Simulation summary

As3NbO7 (C2221) by HSE06 (remark: doubtful: it includes the strain energy of another functional's geometry) → formation enthalpy -1.5 eV per atom
AgCuPS4 (I-4) by SCAN+rVV10 (remark: doubtful: it includes the strain energy of another functional's geometry) → formation enthalpy -0.3 eV per atom
In5GaSb5As (P3m1), -0.75% (0001) biaxial strain by HSE06 → calculated electronic band gap 0.0 eV
POCl3 (Pmn21) by MVS (remark: doubtful) → conduction-band effective mass 1.97 m_0
C4H12F4O2Se2Sn2 (P-1) by PBEsol+D3(BJ) → reciprocal of the direction-averaged inverse hole effective mass 2.364 m_0
Re3SSe5 (Cm) by r2SCAN+rVV10 → DOS near EF (about ±0.2 eV) 0.463 states/eV per atom
Ga2HfO5 (Cmcm) by LDA (remark: doubtful) → reciprocal of the direction-averaged inverse hole effective mass 1.148 m_0
Ir2Ni (P-3m1), +1.5% (11-20) biaxial strain by HSE12s → calculated electronic band gap 0.0 eV
hcp Fe by PET-OMat-S (machine-learned potential) → mean atomic volume 10 A^3/atom [experiment: Fe (Im-3m): volume 11.78 Å³/atom (298 K, diffraction)]
Au3TaTe4 (P-42m) by r2SCAN → unit-cell parameter a 6.166 Å, c-axis length 6.075 Å, crystallographic density Dx 9.219 g/cm^3, mean NN distance 2.718 Å, smallest first-neighbour distance of tantalum 2.654 Å, longest center-to-vertex distance in the Ta coordination polyhedron 3.038 Å
Lu2Sc6SbAs7 (Imm2), under uniaxial strain of -1% in the [010] direction by r2SCAN → energy relative to the unstrained structure 1.239 meV atom⁻¹, axial stress under uniaxial loading (tensile positive) -1.853 GPa
K3Na2AuO2Te (P-4m2) by r2SCAN → formation enthalpy -1.2 eV per atom
Ca2CoAlO6 (C2/m), same cell size and shape as Ca2IrAlO6 by r2SCAN → DOS near EF (about ±0.2 eV) 0.369 states/eV per atom, spin polarisation in the vicinity of the Fermi level -99.73 %, largest local magnetic moment (spin contribution) 1.225 μ_B
Ti2Fe (I4/mmm), +1% biaxial strain in the (110) plane by PET-OMat-S (machine-learned potential) → mean atomic volume 14 A^3/atom
TaTi2SiC4 (P3m1) by vdW-DF3-opt2 → DOS near EF (about ±0.2 eV) 0.295 states/eV per atom
ScGeSbSe4 (R3m) by LDA → calculated electronic band gap 0.0 eV
Co2Ag2Cu3 (R3m), at 6 GPa by r2SCAN → net magnetization 0.5 Bohr magnetons per atom
CdHgSTe (P3m1), +1.5% (11-20) biaxial strain by Stillinger-Weber (force field) → frequency of the lowest Γ-point optical mode (negative values denote imaginary frequencies) 59.32 1/cm
Nb5Pt (C2/m) by PBEsol → DOS near EF (about ±0.2 eV) 0.812 states/eV per atom, VRH shear modulus G 66.24 GPa, aggregate Young's modulus Y (VRH) 179.5 GPa, polycrystalline Poisson's ratio ν (Hill average) 0.355, polycrystalline longitudinal sound velocity 5.253 km/s, vt (polycrystal) 2.490 km/s
Sc2Ti2Ir3 (R-3m) by PET-MAD-S 1.6 (machine-learned potential) → elastic tensor component C44 77.50 GPa, polycrystalline Poisson's ratio ν (Hill average) 0.298, polycrystalline longitudinal sound velocity 4.662 km/s, vt (polycrystal) 2.501 km/s, ΘD (elastic) 320.1 K
Nb16CuPt (Cmmm), +0.8% (010) biaxial strain by HSE06 → DOS near EF (about ±0.4 eV) 0.771 states/eV per atom, energy relative to the unstrained structure 1.439 meV atom⁻¹, mean in-plane stress σ∥ (positive = tensile) 1.667 GPa
Pb4Sn3S7 (Imm2) by PBEsol → mean atomic volume 25 A^3/atom
TiTaFeIr (F-43m) by r2SCAN+rVV10 → formation enthalpy -0.5 eV per atom
CoIrGeSi3 (R3m) by MACE-MPA-0 (machine-learned potential) → frequency of the lowest Γ-point optical mode (negative values denote imaginary frequencies) 84.68 1/cm